Calculated properties

HSEsol predicts that InMnBr$_{3}$ [R3m] (remark: not the ground state) has a largest spin moment on one atom of 4.549 μB.

r²SCAN gives Rb$_{2}$CaNiF$_{6}$ [R-3m] a largest spin moment on one atom of 1.780 μB.

PBE+U predicts that Ba$_{3}$ScVO$_{6}$ [C2/c] has a largest spin moment on one atom of 1.820 μB.

vdW-DF-cx predicts that MgV$_{2}$O$_{4}$ [I4$_{1}$/amd] (remark: doubtful: differences from other cells or methods may come from unequal k-meshes, smearings or other settings) has a largest spin moment on one atom of 1.496 μB. Experimentally, it has an ordered moment of 0.7 μB (for V, neutron diffraction).

PBE+U predicts that Lu$_{2}$Fe$_{2}$O$_{5}$ [Pbam] has a largest spin moment on one atom of 3.690 μB.

LDA+U gives MnOF [Pnma] ((100)-plane biaxial strain: -1.5%) a largest spin moment on one atom of 3.812 μB.

PBE+U gives LiMnOF3 [P21] a largest spin moment on one atom of 3.130 μB.

r²SCAN gives Be2Y2MnO7 [P-421m] a largest spin moment on one atom of 2.760 μB.